Simulation summary

| Crystal | Symmetry | Case | Functional | Remark | Calculated bandgap energy [eV] | experimental value |
|---|---|---|---|---|---|---|
| ordered Ge₀.₅Si₀.₅O₂ | P2₁ | +3% biaxial strain in the (001) plane | DFT (LDA) | - | 4.1 | - |
| niobium monoxide (NbO) | Pm3̄m | +2% biaxial strain in the (001) plane | DFT (r2SCAN) | - | 0.0 | unstrained NbO (Pm-3m): band gap = 0 eV (a metal, no gap) |
| ordered W₀.₂₅Mo₀.₇₅Se₀.₅Te₁.₅ | Imm2 | +2.25% shear strain between [001] and [100] | PBE0 | doubtful: the k-points may have missed a band edge, or a crossing of bands | 1.7 | - |
| IrCu₅ | R3̄m | at 6 GPa | WC | - | 0.0 | - |
| orthorhombic tridymite (silicon dioxide) | C222₁ | - | DFT (LDA) | - | 7.1 | SiO2 (amorphous): band gap = 9.1 eV |
| PtPdCd2 | C2/m | - | DFT (r2SCAN) | - | 0.0 | - |
| HfWO₅ | Pmc2₁ | - | DFT (PBEsol) | - | 2.1 | - |
| La2TaSbO8 | Cm | +2% biaxial strain in the (010) plane, other dimensions held | HSE06+D3(BJ) | - | 4.7 | - |
| CsO₃Cl | Pnma | +3.6% biaxial strain in the (001) plane | HSE06@PBE | - | 7.3 | - |
| wurtzite boron nitride | - | +2% uniaxial strain along [11-20] | GW (G₀W₀@PBE) | - | 6.8 | unstrained BN (hexagonal, P63/mmc): band gap = 5.97 eV (bulk) |
| Pt₈In₂Te | P4/mmm | -3% biaxial strain in the (001) plane | DFT (PBEsol) | - | 0.0 | - |
| TiMoN₂ | P3̄m1 | +1.5% biaxial strain in the (0001) plane | AM05 | - | 0.0 | - |
| Y2PdInSn4 | P4/mmm | - | PBE+SOC | - | 0.0 | - |
| SbVSe₄ | P3m1 | - | r2SCAN+rVV10 | - | 0.0 | - |
| B20 ruthenium monosilicide | - | at 4.5 GPa | hybrid DFT (HSE06) | doubtful: the step to a band edge, which was taken from another method's bands, may not hold here | 0.7 | RuSi (P213) at ambient pressure: band gap = 0.26 eV (electrical transport) |
| ordered Sn₀.₂₅Ge₀.₂₅Si₀.₅O₂ | Cmmm | at 15 GPa | HSE06@PBE | - | 5.2 | - |
| Hf₄Co₇Ge₆ | Im3̄m | -1.5% biaxial strain in the (110) plane | rev-vdW-DF2 | - | 0.0 | - |
| TiTaC₂ | Pmmn | +1.5% shear strain between [001] and [100] | DFT (r2SCAN) | - | 0.0 | - |
| WSSe | P-6m2 | - | PBE+D3(BJ) | - | 0.8 | WSSe (P3m1): optical gap = 1.84 eV (film, 1 layer, photoluminescence band centre) |
| cubic perovskite BiAlO3 | Pm-3m | - | PBE+D3(BJ) | - | 1.6 | - |
| WGeSi | Pm | - | DFT (PBE) | - | 0.0 | - |
| LiBr | P63mc | on the lattice of LiCl | GW (G₀W₀@PBE) | - | 8.0 | unstrained LiBr (Fm-3m): band gap = 7.9 eV |
| Pt₃Ni₃Al₂ | Pmmm | +1.6% biaxial strain in the (001) plane | DFT (PBE) | - | 0.0 | - |
| MnNiZn₂ | P4/mmm | - | DFT (LDA) | - | 0.0 | - |
| InGaAlP3 | Cm | - | PBE0@PBE | - | 2.9 | - |
| rock-salt NaCl | Fm3̄m | on the lattice of AgCl | GW (G₀W₀@PBE) | - | 8.6 | unstrained NaCl (cubic, Fm-3m): band gap = 8.8 eV |
| Pt3PdGeSi3 | Pm | +2% uniaxial strain along [010] | rSCAN | - | 0.0 | - |
| ordered InP₀.₅As₀.₅ | P3m1 | - | DFT (PBE) | doubtful: the gap is so narrow that the bands may be crossed or inverted | 0.1 | - |
| ordered Hf₀.₂₅Zr₀.₅Ti₀.₂₅O₂ | C222 | -0.8% uniaxial strain along [001] | PBEsol0 | - | 5.3 | - |
| Lu₄Ti₃O₁₂ | R3̄ | - | DFT (PBEsol) | - | 2.6 | - |
| SrAl₂TiO₆ | R32 | at 7.5 GPa | hybrid DFT (HSE06) | - | 3.2 | - |
| MnFe₂ | Cmmm | +0.5% biaxial strain in the (001) plane | revPBE | - | 0.0 | - |